- rutile-type ZrO2 [P42/mnm]: DFT (PBEsol) computed smallest direct gap 3.611 eV; vs observed: ZrO2 (monoclinic, P21/c): smallest direct gap = 5.3 eV (electron energy loss spectroscopy)
- wurtzite GaAs [P63mc], +1.5% biaxial strain in the (0001) plane: hybrid DFT (HSE06) computed smallest direct gap 1.148 eV; vs observed: unstrained GaAs (sphalerite, F-43m): band gap = 1.42 eV (298 K)
- SnSi3O8 [Cmmm]: DFT (PBEsol) computed smallest direct gap 2.908 eV
- Cd3HgZn2Se6 [P3m1], +0.75% biaxial strain in the (0001) plane: vdW-DF-cx (remark: doubtful: the gap is so narrow that the bands may be crossed or inverted) computed smallest direct gap 0.082 eV
- ordered AlSb₀.₇₅As₀.₂₅ [P-43m]: DFT (PBEsol) computed smallest direct gap 0.857 eV
- GeHf5N8 [I-4]: DFT (PBE) computed smallest direct gap 1.993 eV
- TiSiO4 [P2], -3.6% uniaxial strain along [010]: AM05 computed smallest direct gap 3.660 eV
- ZnS [P63/mmc]: DFT (PBEsol) computed smallest direct gap 1.780 eV; vs observed: ZnS (sphalerite, F-43m): band gap = 3.6 eV
- naquite (FeSi): GW (G0W0@PBE) (remark: doubtful: the step to a band edge, which was taken from another method's bands, may not hold here) computed smallest direct gap 0.213 eV; vs observed: smallest direct gap = 0.07 eV (cubic FeSi (B20), single crystal, 7 K, spectroscopic ellipsometry)
- NbInLu₄O₁₀ [Cc]: DFT (PBE) computed smallest direct gap 2.972 eV
- chalcopyrite AgInS2 [I-42d]: HSE06@PBE computed smallest direct gap 1.432 eV; vs observed: band gap = 1.9 eV (chalcopyrite)
- ordered Sc₀.₂₅Al₀.₇₅N [Pm-3m], under an applied pressure of 12 GPa: GW (G0W0@PBE) computed smallest direct gap 3.490 eV
- BiLiI₄ [Imma], (001) biaxial strain, ε = +0.5%: HSE06@PBE computed smallest direct gap 2.634 eV
- MoW₂O₉ [Cmmm], ε_biax = +2% in the (010) plane, all other strains zero: HSE06@PBE computed smallest direct gap 2.469 eV
- AlScIn₂N₄ [Pm], (100) biaxial strain, ε = +3%: DFT (PBEsol) computed smallest direct gap 0.949 eV
- BaAg2ZrTe4 [Cmm2], +1% uniaxial strain along [010]: B3LYP computed smallest direct gap 2.704 eV